Simulation summary

Crystal; Space group; measured; Method; V/N [Å³ per atom]
SnPb2GeSi8; Cm; -; PBE; 25
VSnO4; I41md; -; AM05; 11
In2Al5GaN2As6; Cm; -; PET-OMAD-S (machine-learned potential); 21
NaAgO2; C2/m; -; MACE-MPA-0 (machine-learned potential); 14
GaBNP; P-6m2; -; LDA; 15
LiAgS; I4/mmm; -; r²SCAN; 23
TiVO4; P21/m; -; PBEsol; 16
SiGe2N4; I-42d; -; MACE-MPA-0 (machine-learned potential); 11
InBAs2; R3m; -; MACE-MPA-0 (machine-learned potential); 22
Pb2HfSnO6; P4mm; -; PBEsol; 14
Al3Ni; Pm-3m; -; EAM (force field); 14
GaAl2P3; Imm2; -; PBE; 21
CaHF; F-43m; -; PBEsol; 13
TaNbGa6; C2/m; -; PET-MAD-S 1.6 (machine-learned potential); 16
zinc-blende SiGe; F-43m; -; PET-OMAD-S (machine-learned potential); 21
GaAl5PAs5; Pm; -; PET-OMat-S (machine-learned potential); 23
Hf3TaC4; P-43m; -; PBEsol; 15
Ta2WMo2; Fmmm; -; PET-OMat-S (machine-learned potential); 17
beta-ThCl4; -; volume 26.98 Å³/atom (diffraction); PBEsol; 27
TiPtSi; F-43m; -; PBE; 17
Tl2PbSnTe4; C2/m; -; PBEsol; 32
KAgNa2Ti2O6; C2; -; SevenNet-0 (machine-learned potential); 14
Al3GaAs3Sb; Pm; -; PET-MAD-S 1.6 (machine-learned potential); 24
Ga2Al3P2As3; R3m; -; PBEsol; 22